[PBEsol] Sr4BiTe2Br [I4/mmm], S on the Br site, 1 in 4: theoretical maximum gap around the Fermi energy = 0.893 eV, theoretical HOMO-LUMO energy gap ΔE_HL = 0.000 eV
[HSE06] cesium copper antimonide (Cs5CuSb2) [R-3m], neutral Sb-on-Cu antisite defect, 32-atom cell: theoretical maximum gap around the Fermi energy = 1.238 eV, theoretical HOMO-LUMO energy gap ΔE_HL = 1.238 eV
[HSE06] thallium zirconium bromide (Tl2ZrBr6) [R-3]: theoretical maximum gap around the Fermi energy = 3.560 eV, theoretical HOMO-LUMO energy gap ΔE_HL = 3.560 eV
[HSE06] beta-Ga2O3: theoretical maximum gap around the Fermi energy = 4.201 eV, theoretical HOMO-LUMO energy gap ΔE_HL = 4.201 eV [experiment: band gap 4.6 eV (beta, monoclinic, powder, 300 K, diffuse reflectance)]
[HSE06] Ba2TiO4 [P21/c]: theoretical maximum gap around the Fermi energy = 5.759 eV, theoretical HOMO-LUMO energy gap ΔE_HL = 5.759 eV
[HSE06] RaZnPF [P4/nmm], Ba on the Ra site, 25% Ba: theoretical maximum gap around the Fermi energy = 1.144 eV, theoretical HOMO-LUMO energy gap ΔE_HL = 1.144 eV
[HSE06] yttrium copper sulfide (YCuS2) [P21/c], neutral H at an interstitial site, 32-atom cell: theoretical maximum gap around the Fermi energy = 1.274 eV, theoretical HOMO-LUMO energy gap ΔE_HL = 0.940 eV, M_tot per cell = 1 μB, largest on-site spin moment = 0.207 μB
[r2SCAN] MgTiF6 [P-31c]: theoretical maximum gap around the Fermi energy = 5.326 eV, theoretical HOMO-LUMO energy gap ΔE_HL = 5.326 eV
[HISS] alpha-AgGaO2, Fe on the Ga site, 1 in 13: theoretical maximum gap around the Fermi energy = 2.948 eV, theoretical HOMO-LUMO energy gap ΔE_HL = 2.948 eV, M_tot per cell = 5 μB, largest on-site spin moment = 4.241 μB [experiment: undoped AgGaO2 (α, R-3m): band gap 2.4 eV]
[HISS] intermetallic SrCuBi [P63/mmc]: theoretical maximum gap around the Fermi energy = 0.518 eV, theoretical HOMO-LUMO energy gap ΔE_HL = 0.518 eV
[r2SCAN50] Na3LuCl6 [R-3]: theoretical maximum gap around the Fermi energy = 9.796 eV, theoretical HOMO-LUMO energy gap ΔE_HL = 9.796 eV
[B3PW91] lithium scandium niobium nitride (LiSc2NbN4) [Fmm2], Y on the Sc site, 1 in 8: theoretical maximum gap around the Fermi energy = 2.111 eV, theoretical HOMO-LUMO energy gap ΔE_HL = 2.111 eV
[HSE06] Na2MnP2O7 [P-1]: theoretical maximum gap around the Fermi energy = 4.961 eV, theoretical HOMO-LUMO energy gap ΔE_HL = 4.961 eV, largest on-site spin moment = 4.461 μB
[HSE06] AcCN2F [P21/m]: theoretical maximum gap around the Fermi energy = 4.715 eV, theoretical HOMO-LUMO energy gap ΔE_HL = 4.715 eV
[DD-r2SCANH] mercury manganese fluoride (HgMnF6) [R-3], neutral vacancy on the F sublattice, 32-atom cell: theoretical maximum gap around the Fermi energy = 4.517 eV, theoretical HOMO-LUMO energy gap ΔE_HL = 4.517 eV, M_tot per cell = 13 μB, largest on-site spin moment = 3.440 μB
[HSEsol] pyrite-type MgO2, Ti on the Mg site, 1 in 16: theoretical maximum gap around the Fermi energy = 3.736 eV, theoretical HOMO-LUMO energy gap ΔE_HL = 2.535 eV, M_tot per cell = 2 μB, largest on-site spin moment = 1.227 μB [experiment: MgO2 (Pa-3): optical gap 4.41 eV (nanostructure, UV-Vis absorption)]